Simulation summary

At the DFT-r2SCAN level, AlZnNi2 (P4/mmm) shows an elastic constant (C11) of 301 GPa, an elastic constant (C12) of 48.3 GPa, an elastic constant (C13) of 167 GPa, an elastic constant (C33) of 186 GPa, an elastic constant (C44) of 130 GPa and an elastic constant (C66) of 12.9 GPa.
At the DFT-r2SCAN level, SnCu2BaS4 (C2) shows a mean Bader basin volume (Ba) of 27.2 Å³, a mean Bader basin volume (Cu) of 16.8 Å³, a mean Bader basin volume (Sn) of 17.8 Å³ and a mean Bader basin volume (S) of 28.6 Å³.
At the r2SCAN+U level, Ni2Ba2FrF9 (R3m) shows a sizes of spin moments (with spin-orbit coupling, Ni) of 1.73 μB.
According to DFT-r2SCAN, TiSc4As5 (I4/m) has a resistivity times mean free path along worst axis of 27.5 ×10⁻¹⁶ Ω m².
According to DFT-r2SCAN, BeNa2S2 (Ibam) has a formation energy of -1.29 eV/atom.
According to DFT-r2SCAN, Co6TaHf5 (Immm) has a nearest neighbours (Ta–Co) of 2.68 Å and a nearest neighbours (Hf–Co) of 2.70 Å.
At the DFT-r2SCAN level, Ba4Pt2Au (I-42d) (remark: metallic, and in good metals electrons carry most of the heat) shows a bulk over shear modulus of 2.59, a longitudinal sound speed of 2.45 km/s, a transverse sound speed of 1.24 km/s, a mean sound speed of 1.39 km/s, a Debye temperature of 128 K and a minimum lattice thermal conductivity of 0.26 W/(m K).
According to r2SCAN+rVV10, C20H20N4 (P-1) has a volume of 9.0 Å³/atom. In experiments on C20H20N4 (P-1), the volume is 9.44 Å³/atom (123 K, diffraction).
According to DFT-r2SCAN, CaRbCsH4 (I4mm) has a mean Bader basin volume (Cs) of 39.8 Å³, a mean Bader basin volume (Rb) of 31.2 Å³, a mean Bader basin volume (Ca) of 14.4 Å³ and a mean Bader basin volume (H) of 17.4 Å³.
At the r2SCAN shifted to the HSE06 gap level, MoSr3O6 (P1) shows an onset of direct absorption at 1 per μm of 3.91 eV, a calculated onset above band gap of 0.25 eV, an onset of direct absorption at 10 per μm of 4.26 eV, a direct absorption at 589 nm of 0.00 per μm and an efficiency of an ideal solar cell 0.5 μm thick by direct absorption of 0.2 %.
At the DFT-r2SCAN level, CuBaKH4 (P2_1/m) shows a quadrupole coupling size (Ba) of 30.8 MHz, a highest NQR line (Ba) of 16.5 MHz, a field gradient Vzz (Cu) of -2.65 ×10²¹ V/m², a field gradient's asymmetry (Cu) of 0.42, a quadrupole coupling size (Cu) of 14.1 MHz and a highest NQR line (Cu) of 7.24 MHz.
According to r2SCAN+U, PuScCsBr6 (P312) has a quadrupole coupling size (Sc) of 10.2 MHz, a highest NQR line (Sc) of 2.11 MHz, a field gradient Vzz (Br) of -10.6 ×10²¹ V/m², a field gradient's asymmetry (Br) of 0.71, a quadrupole coupling size (Br) of 79.0 MHz and a highest NQR line (Br) of 42.7 MHz.
According to DFT-r2SCAN, Al4Cu3Ni (P4/mmm) has a states at the Fermi level of 0.21 per eV per atom.
According to r2SCAN shifted to the HSE06 gap, CuIrTaO6 (P42nm) has a refractive index at 589 nm (across c) of 2.80 and a refractive index at 589 nm (along c) of 2.89.
At the DFT-r2SCAN level, Zn4Ru2Y3 (C2/m) shows a width of hyperbolic range of 0.00 eV and a mean interband ε2 from 800 to 2500 nm of 39.
According to DFT-r2SCAN, Au2Pd2Hf (C2/m) (remark: metallic, and in good metals electrons carry most of the heat) has a bulk over shear modulus of 3.03, a longitudinal sound speed of 4.03 km/s, a transverse sound speed of 1.93 km/s, a mean sound speed of 2.17 km/s, a Debye temperature of 253 K and a minimum lattice thermal conductivity of 0.67 W/(m K).
At the r2SCAN+rVV10 level, TcRbH2Cl8 (P-1) shows a magnetisation of 0.078 T and a spin polarisation at Fermi level of 100 %.
At the DFT-r2SCAN level, MgCu2O4 (Cmcm) shows an electron mass (along a) of 0.78 m_e, an electron mass (along b) of 1.9 m_e and an electron mass (along c) of 2.1 m_e.
According to DFT-r2SCAN, Ti4CrAl3 (P4/mmm) has a mean Bader basin volume (Ti) of 12.4 Å³, a mean Bader basin volume (Cr) of 16.5 Å³ and a mean Bader basin volume (Al) of 19.5 Å³.
According to DFT-HSE06, FeIr2Pt (I-4m2) has a calculated band gap of 0.00 eV.
At the r2SCAN+U level, Mn3Fe3Te2O16 (P1) shows a calculated band gap of 1.01 eV.
According to r2SCAN with spin–orbit coupling, ThS3 (Cmcm) has a r2SCAN gap with the coupling of 1.97 eV.
According to DFT-r2SCAN, PbAg2GeF8 (P2/m) has an electron effective mass of 0.86 m_e.
According to DFT-r2SCAN, Al7Rh4La3 (C2/m) has a nearest neighbours (Rh–Al) of 2.47 Å and a nearest neighbours (La–Rh) of 2.89 Å.